Crystal & Symmetry & Case & Method & Remark & Result & experimental value \\
\hline
zinc-blende BN & - & (110) surface, 7.7 Å film & PBEsol & - & calculated smallest direct gap 2.982 eV & BN (hexagonal layered, P63/mmc): smallest direct gap 6.36 eV (film, 300 K, photocurrent excitation spectroscopy) \\
ordered ZrSe$_{1.5}$S$_{0.5}$ & - & ultrathin sheet & GFN1-xTB (tight binding) & - & harmonic average of the effective mass of holes over crystal directions 0.439 m₀ & - \\
Cl$_{8}$CoLi$_{6}$ & No. 139 & Zn replacing Li (ZnLi), 1 in 12 & PBE & - & ΔE$_{sub}$ 2.32 eV & - \\
Heusler InMnNi$_{2}$ & - & (110) surface, 8.6 Å film & PBEsol & doubtful: it includes the strain energy of another functional's geometry & surface formation energy 1.87 J/m2 & - \\
CCsNO & No. 62 & (100) surface, 11.7 Å film & SCAN & doubtful: it includes the strain energy of another functional's geometry & surface formation energy 0.12 J/m2 & - \\
CuPt-ordered GaAs$_{0.5}$Sb$_{0.5}$ & - & (11$\bar{2}$0) surface, 4.2 Å film & PBEsol & - & calculated smallest direct gap 1.454 eV & bulk GaAs0.5Sb0.5 (alloy, F-43m): band gap 0.81 eV \\
InO$_{3}$Sc & No. 161 & - & PBE & - & lattice constant a 5.459 Å; c 14.62 Å & - \\
GeS & - & neutral S-on-Ge antisite defect (SGe) in a sheet, 32-atom cell & HSE03 & - & calculated width of the largest electronic gap close to E$_{F}$ 2.033 eV; calculated gap between the highest occupied and lowest unoccupied levels 2.033 eV & - \\
chalcopyrite ZnSnAs2 & I-42d & (110) surface, 8.3 Å film & WC & - & calculated smallest direct gap 0.785 eV & bulk ZnSnAs2 (I-42d): band gap 0.7 eV \\
F$_{2}$Sn & No. 225 & (111) surface, 16.7 Å film & HSE06@PBE & - & electron affinity 2.21 eV & - \\
HfO$_{2}$ & No. 137 & - & LDA & - & calculated E$_{gap}$ 4.54 eV & HfO2 (phase not stated): band gap 5.6 eV (approximate, gate dielectric) \\
Al$_{5}$Cd$_{2}$ & No. 139 & Ag replacing Cd (AgCd), 1 in 10 & r²SCAN & - & DOS within ~0.4 eV of E$_{F}$ 0.347 states/eV per atom & - \\
Ni$_{2}$PdPt & No. 47 & - & EAM (force field) & without LO-TO splitting & ω$_{max}$(Γ) 255 1/cm & - \\
α-SnO & P4/nmm & sheet, 1 layer & BLYP & - & electron affinity 2.08 eV & SnO (P4/nmm): electron affinity 3.8 eV (printed film about 4 nm thick, UPS) \\
Al$_{2}$Cu$_{2}$Ni$_{3}$Rh & No. 42 & - & r²SCAN & doubtful: it includes the strain energy of another functional's geometry & mixing energy relative to Ni$_{2}$CuAl and Rh$_{2}$CuAl in the Pmm2 structure 20.80 meV atom⁻¹ & - \\
cubic NSc & - & (001) surface, 9.0 Å film & LAK & doubtful: it includes the strain energy of another functional's geometry & surface formation energy 1.30 J/m2 & - \\
C$_{2}$PTa & No. 156 & - & LDA & - & DOS within ~0.2 eV of E$_{F}$ 0.262 states/eV per atom & - \\
zinc-blende CdO & - & (110) surface, 10.8 Å film & PBEsol & - & surface formation energy 0.81 J/m2 & CdO (Fm-3m): mean surface energy 0.5 J/m² (rough surface enthalpy from heat of dissolution of powder, heat of solution calorimetry) \\
Al$_{3}$NiRu$_{2}$ & No. 65 & (010) surface, 18.5 Å film & PBEsol & - & avg. NN distance r$_{NN}$ 2.516 Å; film thickness t from the outermost nuclear positions 16.50 Å; smallest interatomic separation 2.468 Å & - \\
As$_{2}$Ta & No. 12 & (100) surface, 16.2 Å film & PET-OMat-S (machine-learned potential) & - & surface formation energy 1.23 J/m2 & - \\
Hf$_{2}$O$_{8}$SnTi & No. 3 & - & PBE+U & - & mixing energy relative to HfTiO$_{4}$ and HfSnO$_{4}$ in the P2/c structure 9.630 meV atom⁻¹ & - \\
NiSeTe & No. 156 & neutral Se vacancy (VSe), 27-atom cell & PBEsol & - & DOS within ~0.4 eV of E$_{F}$ 0.515 states/eV per atom & - \\
Cl$_{6}$Cs$_{2}$Te & No. 225 & (111) surface, 11.6 Å film & PBE & - & electron affinity 3.43 eV & - \\
AlBMo MAB phase & - & (001) surface, 7.7 Å film & PBEsol & - & work function φ 4.44 eV & - \\
NbS$_{2}$ & No. 164 & ultrathin sheet, 2 layers & PBE+D3(BJ) & - & avg. NN distance r$_{NN}$ 2.468 Å; vertical distance between the top and bottom atoms 8.851 Å; average spacing between neighboring layers 5.739 Å & - \\
layered hexagonal AlN & - & neutral interstitial H (H$_\text{i}$), 48-atom cell & BLYP+D3 & - & total magnetization of the cell 1 μB; maximum atom-resolved spin moment 0.410 μB & - \\
ReSTe & No. 216 & (001) surface, 15.0 Å film & PBEsol & - & calculated E$_{gap}$ 0.00 eV & - \\
ordered Zr$_{0.5}$Ti$_{0.5}$O$_{2}$ & No. 65 & - & B3LYP & - & calculated E$_{gap}$ 3.97 eV & Zr0.5Ti0.5O2 (alloy, Pbcn): band gap 3.65 eV (diffuse reflectance at room temperature) \\
NbS$_{2}$Se$_{6}$TaW$_{2}$ & No. 6 & - & r²SCAN+rVV10 & doubtful: it includes the strain energy of another functional's geometry & ΔE$_{f}$ -0.84 eV/atom & - \\
CWZr & No. 156 & - & SevenNet-l3i5 (machine-learned potential) & - & compression modulus 192 GPa & - \\
rutile O$_{2}$V & - & (001) surface, 7.1 Å film & PBE & - & DOS within ~0.2 eV of E$_{F}$ 0.436 states/eV per atom; spin polarization near E$_{F}$ 98.51 %; maximum atom-resolved spin moment 0.752 μB & - \\
calcite-type GaBO3 & R-3c & Cd substituting for Ga, 1 in 8 & PBEsol & - & total magnetization of the cell 1 μB; maximum atom-resolved spin moment 0.074 μB & - \\